Within HSE06+D3(BJ)-ATM, GaIn₃SSe₃ in Pm, #6 (remark: doubtful: it includes the strain energy of another functional's geometry) is found to have a ΔE_mix vs. Pm In₃GaSe₄ and Pm In₃GaS₄ of -0.054 meV atom⁻¹.
Within SevenNet-0 (machine-learned potential), GeO₇ScSiY in P1, #1 is found to have a transverse wave speed c_T in a polycrystalline solid of 3.550 km/s and a Debye temperature from elastic constants of 503.6 K.
Within GGA-PBEsol, AuCa₃ (1 0 0) in Pnma, #62 (7.8-Å-thick slab) is found to have a surface energy of 0.58 J m-2.
NbCr2 in P63/mmc was studied in r²SCAN, where its ΔE_f equals 0.17 eV per atom. In the lab, NbCr2 (Fd-3m) shows a formation enthalpy of -0.03006 eV/atom (drop solution calorimetry).
Mo was studied in GGA-PBEsol, where its V/N equals 15.4 Å3/atom. Experiment gives it a volume of 15.59 Å³/atom (diffraction).
Within PBE+D3(BJ), a neutral Mo antisite on the Ta site (MoTa) (site 1 of 2) in MoS₈Ta₂W in Pmm2, #25 (calculated in a cell of 24 atoms) is found to have a density of electronic states g(E) within roughly 0.4 eV on either side of the Fermi level of 0.280 states/eV per atom.
NiRuSi₄ (1 0 1) in P4/mmm, #123 (6.4-Å-thick slab) was studied in GGA-PBE (remark: doubtful: it includes the strain energy of another functional's geometry), where its surface energy equals 1.10 J m-2.
Within GGA-PBE, the (001) surface of CuNi3Sn2 in Immm (12.8 Å film) is found to have an electron work function of 4.41 eV.
Within BLYP, HfN₃TiZr in Imm2, #44 is found to have a density of electronic states g(E) within roughly 0.4 eV on either side of the Fermi level of 0.409 states/eV per atom.
Nb₃TiZr₂ in P6̄m2, #187 was studied in r²SCAN, where its V/N equals 19.4 Å3/atom.
The (11-20) surface of AlGaMgO4 in R3m (7.9 Å film) was studied in GGA-PBEsol, where its ionization energy equals 5.80 eV.
Ni2O3 in R-3c was studied in HSE, where its total magnetic moment per atom equals 0.40 μB/atom.
Within PW91, NiSi (0 1 0) in Pmmn, #59 (6.5-Å-thick slab) is found to have an electron work function of 4.86 eV. In the lab, NiSi (Pnma) shows a work function of 4.84 eV (approximate value).
Ga substituting for Si (next to 1 Si and 3 Sn) in SiSn in P3m1 (1 in 12) was studied in GGA-PBEsol, where its substitutional energy equals -0.13 eV.
A Cd-on-Cu substitution (CdCu) in AgCuMg₂Sb₂ in R3m, #160 (1-in-4 replacement) was studied in GGA-PBE, where its density of electronic states g(E) within roughly 0.4 eV on either side of the Fermi level equals 0.187 states/eV per atom.
A Br-on-Te substitution (BrTe) (site 2 of 4) in Ga₃In₃Se₂Te₄ in Cm, #8 (1-in-12 replacement) was studied in r2SCAN+rVV10 (remark: doubtful: it includes the strain energy of another functional's geometry), where its substitutional energy equals 0.21 eV.
A sheet of Al5InTe3Se3 was studied in GGA-PBEsol (remark: doubtful), where its CBM depth below vacuum equals 3.95 eV.
hexagonal Si₂W (0001) (6.6-Å-thick slab) was studied in rVV10 (remark: doubtful: it includes the strain energy of another functional's geometry), where its surface energy equals 2.12 J m-2.
A neutral Au vacancy (VAu) in AsAuK₅P in P6₃mc, #186 (calculated in a cell of 32 atoms) was studied in LDA, where its total spin moment m_s of the cell equals 0.991 Bohr magnetons and its largest on-site spin moment equals 0.142 Bohr magnetons.
Within GGA-PBEsol, a neutral Al antisite on the P site (AlP) (next to 1 Al and 3 In) in Al₂InP₃ in P3m1, #156 (calculated in a cell of 24 atoms) is found to have a mean radial displacement of the defect's first coordination shell (positive outward) of 0.103 angstrom and a largest displacement of a host atom of 0.305 angstrom.
C₂SiZr (112̄0) in P3m1, #156 (5.0-Å-thick slab) was studied in LDA, where its electron work function equals 3.80 eV.
Within GGA-PBE, B2 CoFe (1 1 0) in Pm3̄m, #221 (8.0-Å-thick slab) is found to have a density of electronic states g(E) within roughly 0.2 eV on either side of the Fermi level of 0.654 states/eV per atom, a degree of spin polarisation around E_F of -60.96 % and a largest on-site spin moment of 2.894 Bohr magnetons.
Within PW91, a film with its surfaces parallel to the (101) planes of CoSn₂ (ca. 8 Å thick, outermost tin exchanged for scandium) is found to have a density of electronic states g(E) within roughly 0.2 eV on either side of the Fermi level of 0.754 states/eV per atom.
Within optB86b-vdW, Cd₄S₃Se₂Zn (1 0 0) in Imm2, #44 (6.2-Å-thick slab) is found to have a CBM depth below vacuum of 4.23 eV.